Calculated properties

orthorhombic PdSe2(001) covered by hexagonal Tm(0001) by r2SCAN+rVV10 with HSE06 band edges (remark: this method failed a lab check: a barrier's change between two metals on one substrate; 4f levels left out) -> electron barrier height 0.10 eV
hexagonal BaAg5(11-21) deposited on trigonal GeO2(10-10) by r2SCAN+rVV10 (remark: this method failed a lab check: work of separation) -> separation work 1.46 J/m^2
Cs6Au2ICl3 (C2/m), 197Au Mössbauer spectrum by r2SCAN+rVV10 -> nuclear quadrupole splitting of Au 0.19 mm/s, electric field gradient V_zz at Au 1.73 ×10²¹ V/m², gold electric field gradient (EFG) asymmetry parameter 0.37
chalcopyrite AgGaS2 (I-42d), on the r2SCAN structure by G0W0 from HSE06 -> calculated bandgap 2.9 eV; vs experiment: band gap 2.7 eV (77 K, photoluminescence excitation)